Simulation summary

Calculations on SnPtS4 (P2/m, No. 10) with SevenNet-0+D3(BJ) (machine-learned potential) yield a cell volume per atom of 19.5 Å³/atom.

Calculations on rock-salt rubidium bromide with PBEsol yield a cell volume per atom of 40.1 Å³/atom. Experiment gives RbBr (Fm-3m) a volume of 40.65 Å³/atom (diffraction).

With PBEsol, we obtain for Cd2Ag2AsPO8 (Amm2, No. 38) a cell volume per atom of 12.9 Å³/atom.

Calculations on CdHgSSe (P3m1, No. 156) with Stillinger-Weber (force field) yield a cell volume per atom of 26.4 Å³/atom.

With PBEsol, we obtain for NbS (niobium monosulfide) (P-6m2, No. 187) a cell volume per atom of 15.1 Å³/atom. As measured, it has a volume of 15.55 Å³/atom (diffraction).

With PBE+D3(BJ), we obtain for WMoS4 (Pm) a cell volume per atom of 17.3 Å³/atom.

With r2SCAN, we obtain for TaNb2N3 (R32, No. 155) a cell volume per atom of 10.8 Å³/atom.

Calculations on Co4Si3Ge (R3) with r2SCAN yield a cell volume per atom of 10.9 Å³/atom.